First-principles data

ScCo2Sn [P4/mmm], P4/mmm order with 33% unlike pairs by LDA (remark: doubtful) → cell volume per atom 14.1 Å³ per atom [measured: ScCo2Sn (Fm-3m): volume = 14.81 Å³/atom (diffraction)]